| Compound | Symmetry | System | Theory | Remark | Result | measured |
|---|---|---|---|---|---|---|
| MgAgAs-type GePtTi | - | biaxial ε∥ = -1.2%, (110) plane | r2SCAN | - | calculated smallest direct gap 1.940 eV | - |
| N | Immm | at 6 GPa | HSE06+D3 | - | calculated smallest direct gap 9.103 eV; hole mass (harmonic mean over directions) 2.952 m_e | N2 (Pa-3): optical gap 8.5 eV (film, 6 K, VUV absorption) |
| C₂₀H₂₈O₄ | P-1 | - | SCC-DFTB+LJ (tight binding) | - | calculated smallest direct gap 3.562 eV | - |
| chalcopyrite zinc germanium arsenide | I-42d | +2.4% strain along [100], no Poisson relaxation | r2SCAN | - | calculated smallest direct gap 0.398 eV | unstrained ZnGeAs2 (I-42d): band gap 1.15 eV |
| BaLaTe2F | P4/nmm | - | HSE06 | - | calculated smallest direct gap 0.450 eV | - |
| Se₂TeZn₃ | I-4m2 | uniaxially strained by +1% along [100] | r2SCAN | - | calculated smallest direct gap 1.540 eV | - |
| carbon oxysulfide | R3m | - | rVV10 | - | calculated smallest direct gap 4.597 eV | - |
| Ag₂Li₂S₄Ti | I-42m | uniaxially strained by -2% along [001] | LDA | - | calculated smallest direct gap 2.043 eV | - |
| CdHgS₄Zn₂ | I-42m | lattice fixed to that of MgHgZn₂S₄ | WC | - | calculated smallest direct gap 0.915 eV | - |
| C₇H₃BrN₄ | P2₁ | pressurized to 1.5 GPa | rVV10 | doubtful: the cell isn't fully relaxed | calculated smallest direct gap 2.759 eV | - |
| Cd₅MgS₅Se | P3m1 | - | HSE06 | - | calculated smallest direct gap 1.916 eV | - |
| Pb3CdSe2Te2 | R-3m | +0.75% biaxial strain in the (11-20) plane | HSE06 | - | calculated smallest direct gap 1.233 eV | - |
| Zn2CdSe3 | Cmc21 | - | r2SCAN | - | calculated smallest direct gap 1.564 eV | - |
| AsB₂Ga₂N₃ | Imm2 | lattice fixed to that of Al₂B₂N₃As | r²SCAN+rVV10 | - | calculated smallest direct gap 2.008 eV | - |
| AlAs₂Ga₃P₂ | Fmm2 | biaxial ε∥ = +1%, (100) plane | HSE06 | - | calculated smallest direct gap 2.054 eV; energy relative to the unstrained cell 2.132 meV/atom; mean in-plane stress, positive in tension 1.752 GPa | - |
| Cl₇K₃Si | P4/mbm | - | HSE06@PBE | - | calculated smallest direct gap 4.786 eV | - |